Calculated properties

compound & symmetry & system & method & remark & result & experimental value \\
\hline
Cu2FeSiSe4 & Fmm2 & - & DFT (PBEsol) & not the ground state & magnetic moment per atom 0.49 μB/atom & - \\
EuHg₃ & P6₃/mmc & - & r2SCAN+SOC & not the ground state & density of states within about 0.2 eV of the Fermi energy 0.954 states/eV per atom; highest spin magnetic moment among all atomic sites 6.504 μ_B; maximum absolute local orbital moment 0.272 μ_B & - \\
IrPdCuGa & F4̄3m & - & PET-OMat-S (machine-learned potential) & - & volume 13.9 A^3/atom & - \\
Tl₂ZrBr₆ & - & slab model of the (001) surface, thickness t ≈ 12 Å (ordered-cell indices), I substitution at the outermost Br sites & TM & - & ionization potential 6.33 eV & - \\
wurtzite ZnTe & P63mc & Fe substituting for Zn, 5.56% Fe & r2SCAN meta-GGA & doubtful: the run may have ended in a false, metastable or unconverged electronic or spin state & calculated widest band gap in the vicinity of the Fermi level 0.967 eV; calculated E_gap (HOMO-LUMO) 0.000 eV & ZnTe (P63mc): band gap = 2.3 eV (nanostructure, micro-photoluminescence of single nanowires at room temperature) \\
Fe₆Co₂N & - & slab model of the (101) surface, thickness t ≈ 8 Å (ordered-cell indices), Ni substitution at the outermost Co sites & PBEsol+DMFT & - & largest long-lived d-shell local moment in the paramagnetic state 2.236 μ_B; largest unscreened (instantaneous) d-shell local moment 2.592 μ_B & - \\
BaOsF₆ & R3̄m & - & HISS & - & magnetic moment per atom 0.25 μB/atom & - \\
LaSF & P-6m2 & (11-20) surface, 8.2 Å film & DFT-LDA & - & calculated smallest direct gap 1.904 eV & bulk LaSF (tetragonal, PbFCl type, P4/nmm): optical gap = 3.0 eV (diffuse reflectance) \\